Computed values

formula	space group	case	observed	theory	remark	computed band gap E_g [eV]
PbSnBe2PAs3	#1	-	-	N12-SX	-	0.62
NiSrAs2 (100)	#63	d_slab = 8.7 Å	-	rMS-RPBEl	-	0.00
ScLuY2O6 (010)	#14	d_slab = 10.9 Å	-	HISS	-	5.36
AlInTe3 (010)	#14	d_slab = 12.2 Å	-	HSE06	-	1.60
TaNb2	I4/mmm	(001) surface, 9.8 Å film	-	HSE06	-	0.00
SiSn (100)	#53	H-terminated 6.3 Å slab	-	PBEsol	-	1.03
alpha-silver vanadium trioxide (001)	#15	d_slab = 5.3 Å	-	PBEsol	-	1.75
Mg2Cd3Te5	R3m	(11-20) surface, 9.2 Å film	Cd0.6Mg0.4Te (alloy, F-43m): band gap 2.35 eV (film, 5 K)	HSE06	-	2.56
AgAu4Ni	#123	-	-	PBEsol+DMFT	-	0.00
4Ha-tantalum(IV) selenide	-	ultrathin sheet, 1L	bulk TaSe2 (2H, P63/mmc): band gap 0 eV (a metal, no gap)	r2SCAN+D3(BJ)	-	0.00
SrPSe3 (110)	#14	d_slab = 9.2 Å	-	HSE12	doubtful: the gap is so narrow that the bands may be crossed or inverted	0.05
Sn4Pb4S2TeSe5	#6	-	-	PBE0	-	0.95
Ag5Cu2	C2/m	(100) surface, 4.7 Å film	-	r²SCAN	-	0.00
MgHgGePbP4	#82	-	-	MS1	-	0.46
VHfN2	#123	-	-	HSE06	-	0.00
CrCa2N3 (100)	#2	d_slab = 9.4 Å	-	HSE06	-	1.87
AgZr2Sc2	#139	-	-	v2-sregTM	-	0.00
InGa3As2Sb2	Cm	-	-	HSE06	-	0.28
Pd3La3Ge (010)	#44	d_slab = 8.6 Å	-	HSE06	-	0.00
Ga2PdSc3 (101)	#123	d_slab = 12.6 Å	-	HISS	-	0.00
ScFe6Ge4	R-3m	-	-	vdW-DF2	not the ground state	0.00
Bi2SnHg (110)	#225	d_slab = 10.8 Å	-	HISS+SOC	-	0.00
InGa5Te3Se3	Cm	-	-	MS1	-	1.25
Mg10SeSTe8	#21	-	-	HSE06	-	3.03
TlHg (110)	#221	d_slab = 5.3 Å	-	HSE03+SOC	-	0.00
Zr2ZnN	R-3m	(11-20) surface, 9.8 Å film	-	HSE06	-	0.00
Sn2ZnCdAs4	#82	-	-	HSE06	-	0.45
Ga2Ni4ZrHf3Sb2	#5	-	-	HSEsol	-	0.59
GaCu2LaGe (100)	#129	d_slab = 8.4 Å	-	HSE06	-	0.00
Mg8SiSn3 (111)	#221	d_slab = 3.8 Å	-	HISS	-	1.01
TaMo	C2/m	(100) surface, 15.9 Å film	-	r2SCAN+SOC	-	0.00
PtCo4Fe (10-10)	#191	d_slab = 3.5 Å	-	PBEsol	-	0.00